DFT results

When Y2Ag2SiGe in P-6m2 ((1+1) SL) is calculated with AM05, the volume is 20.2 Å^3/atom.
When Ba3Sr3Sn2O2 in R-3m ((1+1) SL) is calculated with MACE-MPA-0 (machine-learned potential), the volume is 30.3 Å^3/atom.
We ran r2SCAN meta-GGA on AgAuIn2 in Pmc21 ((1+1) SL) and found that its volume is 21.4 Å^3/atom.
When TiNbCo4 in Pmma ((2+2) SL) is calculated with GGA-PBEsol, the volume is 12.0 Å^3/atom.
We ran GGA-PBEsol on CaCo2Ga2 in Fddd and found that its volume is 16.6 Å^3/atom.
When Sc3TiPt2 in P4/mmm is calculated with GGA-PBEsol, the volume is 18.1 Å^3/atom.
When AlGaSe2Te in R3m is calculated with HSE06+D3, the volume is 25.1 Å^3/atom.
When Cu5Al in P-62m is calculated with r2SCAN meta-GGA, the volume is 11.9 Å^3/atom.
When Hf2AuIn in I4/mmm is calculated with r2SCAN meta-GGA, the volume is 20.0 Å^3/atom.
When Rb2TeSeS4 in P1 is calculated with PET-OMAD-S (machine-learned potential), the volume is 30.3 Å^3/atom.
When Ti6SnGeN2 in Amm2 ((1+1) SL) is calculated with r2SCAN meta-GGA, the volume is 14.1 Å^3/atom.
When A15 V3Sn in Pm-3n is calculated with r2SCAN meta-GGA, the volume is 15.0 Å^3/atom. In the lab, V3Sn (Pm-3n) shows a volume of 14.99 Å³/atom (diffraction).
We ran MACE-MPA-0 (machine-learned potential) on ZrPtCuIn in P42/mmc and found that its volume is 17.8 Å^3/atom.
We ran HSE12 on TmPtSb in F-43m (remark: doubtful: the cells may be in different spin or electronic states, so their differences needn't come from the stated change) and found that its volume is 23.1 Å^3/atom.
When NiPdSi in P4/nmm is calculated with GGA-PBEsol, the volume is 12.4 Å^3/atom.
When Mg3ZnSe4 in P-43m is calculated with PBEsol+D3, the volume is 24.5 Å^3/atom.